Compound & Symmetry & Functional & Shear modulus [GPa] & Young's modulus [GPa] & Poisson ratio & Density [g/cm³] & Hydrostatic bulk modulus [GPa] & Universal anisotropy index & expt. \\
\hline
In2Se3 (indium(III) selenide) & P-3m1 & r2SCAN+rVV10 & 18.3 & 46.8 & 0.28 & 5.99 & 30.0 & 3.0 & In2Se3 (beta' (monoclinic, layered), C2/m): bulk modulus 41.7 GPa (powder, synchrotron XRD in diamond anvil cell); In2Se3 (phase not stated): density 5.7 g/cm³ \\
La4 P1 S1 Te2 & P2/m & r2SCAN+rVV10 & 38.2 & 96.9 & 0.27 & 6.06 & 69.4 & 1.7 & - \\
ScPS4 (scandium thiophosphate) & P-1 & r2SCAN+rVV10 & 14.8 & 36.9 & 0.24 & 2.57 & 20.6 & 3.5 & - \\
CaAu4Cd2 & I4/mmm & r²SCAN & 25.8 & 71.0 & 0.38 & 12.3 & 94.9 & 0.69 & - \\
Gd3 Mo1 O7 & Pnma & r2SCAN+U & 69.6 & 179 & 0.29 & 7.59 & 133 & 0.40 & - \\
Ba1 Nb10 O19 Si1 & P6_3 & r²SCAN & 106 & 266 & 0.25 & 6.11 & 180 & 0.13 & - \\
Be1 O2 Zn1 & I-42d & r²SCAN & 88.5 & 229 & 0.29 & 4.93 & 181 & 1.0 & - \\
As1 S2 Te3 Y6 & C2/m & r2SCAN+rVV10 & 46.6 & 117 & 0.25 & 5.75 & 78.4 & 1.2 & - \\
As4 Ca1 Hf1 La2 & P2/m & r2SCAN+rVV10 & 48.2 & 120 & 0.24 & 6.44 & 77.5 & 0.78 & - \\
Ba1 Ge1 S4 Sr1 & P2_1/m & r2SCAN+rVV10 & 17.9 & 46.4 & 0.30 & 3.85 & 37.6 & 2.4 & - \\
La9In2Al & P4/mmm & r²SCAN & 21.5 & 53.9 & 0.25 & 6.48 & 36.4 & 0.17 & - \\
C5H8O5 & C2 & r2SCAN+rVV10 & 6.1 & 16.3 & 0.33 & 1.58 & 15.1 & 2.9 & - \\
Co1 Ge1 Sn1 & F-43m & r²SCAN & 35.4 & 96.8 & 0.37 & 8.13 & 120 & 0.21 & - \\
Zr4C2O & C2/m & r²SCAN & 107 & 267 & 0.25 & 6.61 & 174 & 0.51 & - \\
V7 Zn1 & R-3m & r²SCAN & 54.3 & 144 & 0.32 & 6.55 & 134 & 0.18 & - \\
O1 S1 Sb2 Sr5 & P4/mmm & r2SCAN+rVV10 & 31.1 & 76.2 & 0.23 & 4.44 & 46.4 & 0.10 & - \\